Computed values

crystal & space group & case & functional & remark & result & experimental value \\
\hline
Y3PtO & Cmcm, orthorhombic & - & r²SCAN & - & G 39 GPa; Young's modulus (Y) 104 GPa & - \\
ordered FeGa0.25Al0.75 & I4/mmm, tetragonal & - & r²SCAN & - & maximum local magnetic moment 2.38 μB; Js 0.00 T; magnitude of the spin polarization at the Fermi level 0.00 % & - \\
Pr3As2S & Immm, orthorhombic & - & r²SCAN & - & bulk modulus 78 GPa & - \\
Ti3GeO8 & C222, orthorhombic & - & HSE & - & high-frequency dielectric constant ε∞ 4.82; frequency of the lowest Γ-point optical mode 137 cm⁻¹; highest Γ-point phonon frequency including LO–TO splitting 873 cm⁻¹ & - \\
YAl3N4 & Cm, monoclinic & (010) surface plane & r²SCAN & - & E_vac − E_VBM 4.2 eV & - \\
Ra2MnS3 & Pnma, orthorhombic & - & HSE & - & calculated direct band gap 2.96 eV & - \\
Pm4HgS2 & Cmcm & - & r²SCAN+rVV10 & 4f moments left out; the magnetic order is undecided & magnetic moment per atom 0.1 Bohr magnetons per atom & - \\
MgTa2S4 & P-3m1, trigonal & - & r²SCAN+rVV10 & - & ΔHf -1.3 eV per atom & - \\
KGaSb4 & Pnma, orthorhombic & - & phonons at Γ and the response to a field (r²SCAN+rVV10) & - & static dielectric constant εs (AMSET input) 13.7; polar phonon effective energy ħω_eff 16 meV & - \\
V6Cr5Ru & Immm, orthorhombic & - & r²SCAN & - & ΔHf -0.1 eV per atom & - \\
Li2Ni2GaAlO6 & C2 & - & r²SCAN+U & - & bulk modulus 172 GPa & - \\
KLiSe & P4/nmm & - & r²SCAN & - & bulk modulus 26 GPa & - \\
Cd4BeIn2Te8 & I-4m2, tetragonal & temperature: 300 & r²SCAN+rVV10 & - & κL,c(300 K) from DFT (r2SCAN) + phonon BTE 3.02 W/(m·K) & - \\
C15 LaRh2 & Fd-3m, cubic & - & phonons alone in r²SCAN, at 300 K & - & r2SCAN electron mean free path at room temperature, including any spin-orbit correction 7.0 nm; ρph(300 K) 27.37 micro-ohm cm & - \\
Sn3GeO5 & P21, monoclinic & - & r²SCAN, harmonic & - & lowest Γ-point optical phonon frequency (r2SCAN, negative if imaginary) 33 cm⁻¹; r2SCAN maximum zone-center phonon frequency without the nonanalytic correction 757 cm⁻¹; lowest r2SCAN phonon frequency at zone-boundary points q = G/2 (negative if imaginary) 21 cm⁻¹; frequency of the most unstable phonon mode from r2SCAN (negative, or 0 if all modes are stable) 0 cm⁻¹; phonon cutoff frequency from r2SCAN 760 cm⁻¹; average phonon frequency (r2SCAN) 295 cm⁻¹ & - \\
Sr2FeO4 & I4/mmm, tetragonal & - & r²SCAN & - & volume per atom 13 Å³ per atom & - \\
chalcopyrite LiInTe2 & I-42d & - & a fit to the RPA's screening (on r²SCAN's bands) & - & range-separation parameter μ 1.09 Å⁻¹ & - \\
YAl3Ge3 & R-3, rhombohedral & - & r²SCAN & - & G 44 GPa; Young's modulus (Y) 108 GPa & - \\
SrLaTe2 & P-3m1, trigonal & - & r²SCAN+rVV10 & - & G 24 GPa; Young's modulus (Y) 62 GPa & - \\
ordered Mg0.75Hg0.25O & Pmn21, orthorhombic & (010) surface plane & r²SCAN+rVV10 & - & E_vac − E_VBM 6.1 eV & - \\
NiO & Fm-3m & - & r²SCAN+rVV10 & - & crystallographic density Dx 6.94 g/cc; ΔE vs. competing phases -63 meV/atom; cohesion energy 5.09 eV per atom & density = 6.67 g/cm³ (cubic, 298 K), cohesive energy = 219 kcal/mol, or 4.75 eV per atom \\
Y4IrTe & Pnma & (201) surface & r²SCAN & - & specific surface energy 0.9 J m⁻² & - \\
SrGa4O7 & C2/c & - & a photodiode's simulation (drift-diffusion, with HSE06's gap and AMSET on r²SCAN's bands) & - & efficiency-bandwidth product 0.00 GHz; QE at 355 nm 0.00 % & - \\
zinc silicate-III & Pnma, orthorhombic & - & r²SCAN & - & volume per atom 12 Å³ per atom & Zn2SiO4 (R-3): volume = 12.46 Å³/atom (diffraction) \\